First-principles data

Q: What does PET-OMATPES (a learned potential that was trained on r2SCAN), at its own relaxed structure and not DFT's give for Pd2Ga (No. 62)?
A: The mean atomic volume is 14.7 Å^3/atom.
When it is measured, the volume is 14.43 Å³/atom (295 K, diffraction).

Q: What does r2SCAN0 give for BaZnP2O7 (No. 2)?
A: The ε_s is 8.2.

Q: What does PBE give for cyanospinel K2Zn(CN)4?
A: The G_iso is 4.70 GPa, the effective isotropic Young modulus Y is 12.9 GPa, the polycrystalline Poisson's ratio ν is 0.370, the second-order elastic constant C11 is 24.4 GPa, the second-order elastic constant C12 is 12.5 GPa and the second-order elastic constant C13 is 12.5 GPa.

Q: What does vdW-DF-cx give for 1T-TiTe2?
A: The enthalpy of formation is -0.72 eV/atom.
Experiment gives it a formation enthalpy of -0.736 eV/atom.

Q: What does HSEsol give for Ca3Ga3TaSi2O14 (No. 150)?
A: The second-order elastic constant C33 is 238 GPa, the second-order elastic constant C44 is 28.4 GPa and the second-order elastic constant C66 is 41.5 GPa.
Measurements on Ca3Ga3TaSi2O14 (P321) find a C33 of 227.3 GPa (296 K, at constant electric field), a C44 of 41.7 GPa (296 K, at constant electric field) and a C66 of 44.2 GPa (langasite type, single crystal, 298 K, resonance-antiresonance).

Task: estimate the r2SCAN+rVV10 result for NaNO2 (No. 44).
Answer: G_iso 13.2 GPa, effective isotropic Young modulus Y 34.9 GPa, polycrystalline Poisson's ratio ν 0.326, second-order elastic constant C11 41.3 GPa, second-order elastic constant C12 29.0 GPa and second-order elastic constant C13 11.6 GPa

Task: estimate the r2SCAN result for V (No. 229).
Answer: cohesive energy per atom 4.65 eV/atom
Experiment gives V (Im-3m) a cohesive energy of 123 kcal/mol (bcc, heat of sublimation).

Task: estimate the BLYP result for Ti2GeC MAX phase.
Answer: bulk elastic modulus 138 GPa
As measured, it has a bulk modulus of 211 GPa (298 K, compression).